Simulation summary

1. monoclinic MgCrO2 in P2/c: PBE volume 10.4 Å³/atom
2. FeSi-type PtGa: PBE volume 15.4 Å³/atom
3. CuHgO2 in C2/m: r2SCAN+rVV10 volume 13.4 Å³/atom
4. tetragonal RbBF4 in I-4: r2SCAN+rVV10 volume 14.0 Å³/atom; vs experiment: RbBF4 (Pnma): volume 15.61 Å³/atom (diffraction)
5. cubic K2AgCuF6 in Fm-3m: HSE06 volume 15.3 Å³/atom
6. orthorhombic LiSiB in Pnma, spin-unpolarized: r2SCAN volume 10.6 Å³/atom
7. FeBrCl in P2/m: r2SCAN+rVV10 volume 23.1 Å³/atom
8. orthorhombic MnOF2 in Cmc2_1: r2SCAN+rVV10 volume 10.6 Å³/atom